First-principles data

| compound | symmetry | case | theory | remark | result | expt. |
|---|---|---|---|---|---|---|
| H$_{6}$OsTh | R$\bar{3}$m | - | HSE12 | - | computed minimum direct energy gap 4.109 eV | - |
| O$_{3}$PtSr | Cmcm | - | HSE06 hybrid DFT | - | computed minimum direct energy gap 2.900 eV; Voigt–Reuss–Hill shear modulus 81.27 GPa; VRH Young's modulus 209.5 GPa; ν$_{VRH}$ 0.289; polycrystalline longitudinal elastic wave velocity v$_{l}$ 5.542 km s⁻¹; transverse sound velocity v$_{t}$ of the polycrystalline aggregate 3.020 km s⁻¹ | - |
| Ba$_{3}$O$_{9}$Sn$_{2}$Zr | P$\bar{3}$m1 | - | DFT (PBEsol) | - | computed minimum direct energy gap 3.072 eV | - |
| HNaS | I4/m | +1.2% (001) biaxial strain | r2SCAN meta-GGA | - | computed minimum direct energy gap 3.501 eV | - |
| KTaO3 | Pm-3m | +2.4% shear strain between [110] and [001] | r²SCAN0 | - | computed minimum direct energy gap 5.152 eV | unstrained KTaO3 (Pm-3m): smallest direct gap = 4.15 eV (295 K, spectroscopic ellipsometry) |
| Al$_{3}$As$_{2}$Sb | P3m1 | - | DFT (PBEsol) | - | computed minimum direct energy gap 0.677 eV | - |
| I$_{4}$InLi$_{2}$Na | P2/m | - | HSE06 hybrid DFT | - | computed minimum direct energy gap 3.352 eV | - |
| In5P4As | Imm2 | - | HSE06 hybrid DFT | - | computed minimum direct energy gap 1.158 eV | - |
| S$_{2}$SeY$_{2}$ | Immm | - | DD-r²SCANH | - | computed minimum direct energy gap 3.574 eV | - |
| CdSe$_{3}$TeZn$_{3}$ | R3m | - | revTPSS | - | computed minimum direct energy gap 1.032 eV | - |
| Al$_{2}$As$_{5}$In$_{3}$ | R3m | under 2 GPa | r²SCANh | - | computed minimum direct energy gap 1.346 eV | - |
| Al$_{2}$InN$_{3}$ | Cmc2$_{1}$ | - | r²SCAN-L | - | computed minimum direct energy gap 2.476 eV | - |
| GaLiTe$_{2}$ | P$\bar{4}$m2 | - | PBE0 | - | computed minimum direct energy gap 2.139 eV | GaLiTe2 (chalcopyrite, I-42d): band gap = 2.41 eV (single crystal, 298 K) |
| AlTe | R-3m | +1.5% biaxial strain in the (0001) plane, other dimensions held | GW (G0W0 from PBEsol) | - | computed minimum direct energy gap 2.089 eV | - |
| AlO$_{4}$V | F$\bar{4}$3m | - | GW (G0W0 from PBE) | - | computed minimum direct energy gap 6.773 eV | - |
| Sc3CuO6 | P-1 | - | TM | - | computed minimum direct energy gap 0.971 eV | - |
| AgBr$_{3}$Cl$_{3}$Na$_{2}$Tl | P1 | - | DFT-LDA | doubtful: the cell may not be fully relaxed | computed minimum direct energy gap 0.483 eV | - |
| HfS2 | Pnma | - | DFT (PBEsol) | - | computed minimum direct energy gap 0.218 eV | - |
| CsH2N | Cm | -1% biaxial strain in the (100) plane | DD-PBE0 | - | computed minimum direct energy gap 4.991 eV | - |
| CaLaAgSe3 | P21/m | - | HISS+SOC | - | computed minimum direct energy gap 2.203 eV | - |
| Br$_{3}$CsK$_{2}$ | P$\bar{3}$m1 | - | DD-r²SCANH | - | computed minimum direct energy gap 7.464 eV | - |
| zinc blende BP | F$\bar{4}$3m | -2.4% strain applied along the [001] axis | TASK | - | computed minimum direct energy gap 3.294 eV | BP (F-43m): smallest direct gap = 4.25 eV (film, photo- and electroreflectance) |
| wurtzite CdSe | P63mc | +1.6% biaxial strain in the (11-20) plane | B3PW91 | - | computed minimum direct energy gap 1.519 eV | unstrained CdSe (P63mc): band gap = 1.75 eV (298 K) |
| Ag$_{2}$GeHgS$_{2}$SeTe | P1 | constrained to the Ag$_{2}$HgSnS$_{2}$TeSe lattice | HSE06 hybrid DFT | - | computed minimum direct energy gap 0.681 eV | - |